First-principles data

PET-MAD-S 1.6 (machine-learned potential) gives rhombohedral La$_2$Ag$_4$SnGa (R$\bar{3}$m) a volume per atom of 22.5 Å3/atom. r2SCAN gives AuCu3-type MgPd$_3$ a volume per atom of 15.2 Å3/atom. PBEsol predicts that monoclinic VMoTe$_4$ (P2/m) has a volume per atom of 24.9 Å3/atom. MACE-MPA-0 (machine-learned potential) predicts that orthorhombic V$_2$S$_5$ (vanadium(V) sulfide) (Cmmm) (P = 1.5 GPa) has a volume per atom of 21.0 Å3/atom. PBEsol gives rhombohedral TaNb$_3$TiN$_5$ (R3m) (P = 4 GPa) a volume per atom of 10.1 Å3/atom. PBEsol gives cubic Cs$_2$NaInCl$_6$ (cesium sodium indium chloride) (Fm$\bar{3}$m) (-0.8% (001) biaxial strain) a volume per atom of 28.6 Å3/atom. MACE-MPA-0 (machine-learned potential) predicts that tetragonal W$_2$CoAl$_5$ (P4/mmm) (uniaxial strain ∥ [100]: +1.5%) has a volume per atom of 14.2 Å3/atom. PBEsol predicts that hexagonal LaGa$_2$ (P6/mmm) (+1.5% (0001) biaxial strain) has a volume per atom of 23.7 Å3/atom. In the lab, unstrained LaGa2 (P6/mmm) shows a volume of 23.79 Å³/atom (diffraction). SCAN predicts that Pd2NiPtGe4 (Pm) has a volume per atom of 15.2 Å3/atom. PBE predicts that orthorhombic W$_3$Mo$_2$ (Fmmm) (-3% (001) biaxial strain) has a volume per atom of 15.5 Å3/atom. PBEsol predicts that rhombohedral LaSb$_2$FeO$_6$ (R3) (P = 7.5 GPa) has a volume per atom of 13.0 Å3/atom. Stillinger-Weber (force field) gives hexagonal zinc monosulfide (uniaxial strain ∥ [0001]: +2.25%) a volume per atom of 19.9 Å3/atom. In experiments on unstrained ZnS (P63mc), the volume is 19.81 Å³/atom (diffraction). PBEsol predicts that orthorhombic RuVO$_4$ (Cmmm) (+3% (001) biaxial strain) has a volume per atom of 10.2 Å3/atom. MACE-MPA-0+D3(BJ) (machine-learned potential) predicts that monoclinic LiCaHGeO$_4$ (P2$_1$) has a volume per atom of 11.5 Å3/atom. LDA gives cubic antiperovskite Ca$_3$NSb a volume per atom of 21.4 Å3/atom. As measured, Ca3NSb (Pm-3m) has a volume of 22.87 Å³/atom (diffraction). GFN1-xTB (tight binding) predicts that tetragonal In$_4$NPAs$_2$ (P$\bar{4}$2m) (P = 2 GPa) has a volume per atom of 23.7 Å3/atom.